Computed values

Crystal & Symmetry & System & Method & Calculated E$_g$ [eV] & lab value \\
\hline
BiNbO4 & P2/c & on the lattice of InNbO4 & HSE12s+SOC & 2.95 & BiNbO4 (Pnna): optical gap 3.08 eV (at an unstated temperature, by diffuse reflectance, on a polycrystal) \\
ordered Cd$_{0.4}$Zn$_{0.6}$O & Cm & - & GW (G0W0 from HSE06) & 1.82 & Cd0.4Zn0.6O (alloy, wurtzite, P63mc): optical gap 2.95 eV (direct, electrodeposited polycrystalline film, optical transmission) \\
K2CdSnS4 & I-4 & at 1 GPa & HSE06 & 2.81 & K2CdSnS4 (monoclinic) at ambient pressure: band gap 2.2 eV \\
InP (indium phosphide) & P4/nmm & - & HISS & 0.00 & InP (phase not stated): band gap 1.35 eV (direct, unstrained) \\
TaAl2W3 & P4/mmm & - & PBEsol & 0.00 & - \\
wurtzite ZnSe & P63mc & at 3 GPa & PBE0 & 3.19 & ZnSe (wurtzite, P63mc) at ambient pressure: band gap 2.8 eV (300 K, direct) \\
As4 Se3 & R$\bar{3}$m & 1.5 GPa & HSE06+D3(BJ) & 0.00 & - \\
FeRh2In & P4/mmm & at 12 GPa & TASK & 0.00 & - \\
BaSr$_2$S$_3$ (barium strontium sulfide) & P$\bar{3}$m1 & - & LDA & 1.97 & - \\
ordered Mg$_{0.4}$Cd$_{0.6}$S$_{0.6}$Se$_{0.4}$ & R3m & ε$_{biax}$ = -1.5% in the (0001) plane & HSE03 & 1.68 & - \\
ordered BeSn$_{0.5}$Ge$_{0.5}$P$_2$ & I$\bar{4}$ & ε$_{biax}$ = -1% in the (001) plane & WC & 0.77 & - \\
Cu$_2$C$_4$N$_2$H$_4$IBr & P1 & - & DD-RSH-CAM & 3.44 & - \\
ordered AlP$_{0.5}$As$_{0.5}$ & Pmc2$_1$ & 6 GPa & HSE06 & 2.33 & - \\
Ba4H4At3Br & I4mm & - & r²SCAN & 3.28 & - \\
Rb$_2$CdO$_2$ (rubidium cadmium oxide) & Ibam & - & AM05 & 1.36 & - \\
ordered SbSeBr$_{0.5}$Cl$_{0.5}$ & Cm & - & HSE06+D3(BJ) & 1.40 & - \\